{"compound": "La2FeTiS6", "space_group": "Fm-3m, No. 225", "system": "at p = 3 GPa", "method": "GGA-PBEsol", "lattice constant a [Å]": 9.001, "density [g/cm³]": 5.227, "mean distance to the nearest neighbour [Å]": 2.396, "shortest distance from La to its first shell of neighbours [Å]": 3.183, "longest distance from La to its first shell of neighbours [Å]": 3.183, "change in volume [%]": -2.627}
{"compound": "HoFe4Si2", "space_group": "Pmn21, No. 31", "method": "GGA-PBE", "lattice constant a [Å]": 3.751, "lattice constant b [Å]": 7.148, "lattice constant c [Å]": 7.022}
{"compound": "HfVS4", "space_group": "P-3m1", "method": "rev-vdW-DF2", "lattice constant a [Å]": 3.451, "lattice constant c [Å]": 11.37, "density [g/cm³]": 5.062, "mean distance to the nearest neighbour [Å]": 2.458, "shortest distance from S to its first shell of neighbours [Å]": 2.406, "longest distance from S to its first shell of neighbours [Å]": 2.510}
{"compound": "GaAlAsSb", "space_group": "C2/m", "method": "GGA-PBEsol", "lattice constant a [Å]": 5.816, "lattice constant b [Å]": 5.456, "lattice constant c [Å]": 5.765, "density [g/cm³]": 5.995, "mean distance to the nearest neighbour [Å]": 2.728, "β of the conventional cell [°]": 117.3}
{"compound": "Hf2CSn MAX phase", "method": "GGA-PBE", "lattice constant a [Å]": 3.347, "lattice constant c [Å]": 14.47, "density [g/cm³]": 11.54, "mean distance to the nearest neighbour [Å]": 2.485, "experiment": "a = 3.32, c = 14.388 Å, density 11.8 g/cm³"}
{"compound": "Hf2CN", "space_group": "R-3m, No. 166", "method": "GGA-PBEsol", "lattice constant a [Å]": 3.219, "lattice constant c [Å]": 15.77, "density [g/cm³]": 13.49, "mean distance to the nearest neighbour [Å]": 2.271, "shortest distance from C to its first shell of neighbours [Å]": 2.267, "longest distance from C to its first shell of neighbours [Å]": 2.267}
{"compound": "MnFeNi4O8", "space_group": "F-43m, No. 216", "method": "PBE+U", "lattice constant a [Å]": 8.382}
{"compound": "CdCoO2", "space_group": "R-3m", "method": "GGA-PBEsol", "lattice constant a [Å]": 3.063, "lattice constant c [Å]": 16.14, "density [g/cm³]": 7.726, "mean distance to the nearest neighbour [Å]": 2.173, "shortest distance from O to its first shell of neighbours [Å]": 2.119, "longest distance from O to its first shell of neighbours [Å]": 2.333}
{"compound": "ZrSi2O6", "space_group": "C222, No. 21", "system": "+3% (001) biaxial strain", "method": "GGA-PBE", "lattice constant a [Å]": 5.367, "lattice constant b [Å]": 10.27, "lattice constant c [Å]": 5.804, "density [g/cm³]": 2.526, "mean distance to the nearest neighbour [Å]": 1.675, "shortest distance from O to its first shell of neighbours [Å]": 1.638}
{"compound": "LuFe2SiC", "space_group": "Cmcm", "method": "GGA-PBE", "lattice constant a [Å]": 3.667, "lattice constant b [Å]": 10.38, "lattice constant c [Å]": 6.675}
{"compound": "WReS4", "system": "2D form, uniaxial ε = +2% along the shortest lattice translation", "method": "r2SCAN meta-GGA", "lattice constant a [Å]": 3.302, "lattice constant b [Å]": 5.479, "mean distance to the nearest neighbour [Å]": 2.389, "height between the outermost atoms [Å]": 3.105, "shortest distance from Re to its first shell of neighbours [Å]": 2.370, "longest distance from Re to its first shell of neighbours [Å]": 2.405}
{"compound": "ordered SnSe0.5Te0.5", "space_group": "R-3m, No. 166", "method": "GGA-PBEsol", "lattice constant a [Å]": 4.332, "lattice constant c [Å]": 21.11, "density [g/cm³]": 6.447, "mean distance to the nearest neighbour [Å]": 3.024, "shortest distance from Te to its first shell of neighbours [Å]": 3.129, "longest distance from Te to its first shell of neighbours [Å]": 3.129}
{"compound": "Y2NBr3", "space_group": "Ibam, No. 72", "system": "at p = 1.5 GPa", "method": "r2SCAN meta-GGA", "lattice constant a [Å]": 6.924, "lattice constant b [Å]": 13.31, "lattice constant c [Å]": 6.197, "density [g/cm³]": 5.020, "mean distance to the nearest neighbour [Å]": 2.571, "shortest distance from Y to its first shell of neighbours [Å]": 2.247}
{"compound": "HfSSe", "space_group": "P3m1, No. 156", "system": "-0.5% (0001) biaxial strain", "method": "PBE+D3(BJ)", "lattice constant a [Å]": 3.638, "lattice constant c [Å]": 5.936, "density [g/cm³]": 7.067, "mean distance to the nearest neighbour [Å]": 2.575, "shortest distance from Hf to its first shell of neighbours [Å]": 2.530, "longest distance from Hf to its first shell of neighbours [Å]": 2.664}
{"compound": "ferroelectric orthorhombic zirconium dioxide", "system": "under uniaxial strain of +1.2% in the [100] direction", "method": "r2SCAN meta-GGA", "lattice constant a [Å]": 5.351, "lattice constant b [Å]": 5.059, "lattice constant c [Å]": 5.090, "density [g/cm³]": 5.940, "mean distance to the nearest neighbour [Å]": 2.068, "shortest distance from Zr to its first shell of neighbours [Å]": 2.038, "experiment": "ZrO2 (Pca21): a = 5.26, b = 5.068, c = 5.077 Å (diffraction, on the paper's own axes); unstrained ZrO2 (phase not stated): density 6.1 g/cm³ (structural zirconia ceramic)"}
{"compound": "h-BN", "space_group": "P63/mmc", "system": "at 2 GPa", "method": "rev-vdW-DF2", "lattice constant a [Å]": 2.505, "lattice constant c [Å]": 6.268, "density [g/cm³]": 2.419, "mean distance to the nearest neighbour [Å]": 1.446, "shortest distance from B to its first shell of neighbours [Å]": 1.446, "longest distance from B to its first shell of neighbours [Å]": 1.446, "experiment": "BN (hexagonal (h-BN), P63/mmc) at ambient pressure: a = 2.504, c = 6.666 Å; BN (hexagonal, P63/mmc) at ambient pressure: density 2.3 g/cm³"}
{"compound": "Pt6Au5Zn", "space_group": "P-6m2, No. 187", "method": "GGA-PBEsol", "lattice constant a [Å]": 2.785, "lattice constant c [Å]": 28.02, "density [g/cm³]": 19.59, "mean distance to the nearest neighbour [Å]": 2.740, "shortest distance from Pt to its first shell of neighbours [Å]": 2.605, "longest distance from Pt to its first shell of neighbours [Å]": 2.908}
{"compound": "zirconium nitride (ZrN)", "space_group": "P63/mmc, No. 194", "system": "under uniaxial strain of -2% in the [1-100] direction", "method": "GGA-PBE", "lattice constant a [Å]": 3.151, "lattice constant c [Å]": 5.515, "density [g/cm³]": 7.280, "mean distance to the nearest neighbour [Å]": 2.270, "shortest distance from Zr to its first shell of neighbours [Å]": 2.270, "longest distance from Zr to its first shell of neighbours [Å]": 2.302, "experiment": "unstrained ZrN (NaCl type, Fm-3m): density 7.349 g/cm³ (X-ray density)"}
{"compound": "ordered Sn0.5Si2.5C", "space_group": "Cm, No. 8", "method": "r2SCAN meta-GGA", "lattice constant a [Å]": 12.05, "lattice constant b [Å]": 3.555, "lattice constant c [Å]": 6.197, "density [g/cm³]": 3.595, "mean distance to the nearest neighbour [Å]": 2.043, "β of the conventional cell [°]": 99.71}
{"compound": "ordered K1.5Li0.5ZnS2", "space_group": "Imm2, No. 44", "system": "at p = 5 GPa", "method": "GGA-PBEsol", "lattice constant a [Å]": 3.857, "lattice constant b [Å]": 8.640, "lattice constant c [Å]": 12.13, "density [g/cm³]": 3.150, "mean distance to the nearest neighbour [Å]": 2.483, "mean distance from the K site to its first shell of neighbours [Å]": 3.212}
{"compound": "WPN3", "space_group": "Amm2, No. 38", "system": "+2% (010) biaxial strain", "method": "GGA-PBEsol", "lattice constant a [Å]": 2.810, "lattice constant b [Å]": 5.260, "lattice constant c [Å]": 9.237, "density [g/cm³]": 6.247, "mean distance to the nearest neighbour [Å]": 1.721, "shortest distance from W to its first shell of neighbours [Å]": 2.025}
{"compound": "Mn4IrSi7", "space_group": "I-4m2, No. 119", "method": "GGA-PBE", "lattice constant a [Å]": 3.454, "lattice constant c [Å]": 25.12}
{"compound": "Nb4CN3", "space_group": "Pmm2", "method": "GGA-PBE", "lattice constant a [Å]": 3.014, "lattice constant b [Å]": 11.02, "lattice constant c [Å]": 5.213, "density [g/cm³]": 8.162, "mean distance to the nearest neighbour [Å]": 2.202, "shortest distance from C to its first shell of neighbours [Å]": 2.189}
{"compound": "Sr2TiRuO6", "space_group": "I4/m, No. 87", "method": "GGA-PBE", "lattice constant a [Å]": 5.570, "lattice constant c [Å]": 7.889, "density [g/cm³]": 5.702, "mean distance to the nearest neighbour [Å]": 2.114, "shortest distance from O to its first shell of neighbours [Å]": 1.961, "longest distance from O to its first shell of neighbours [Å]": 1.983}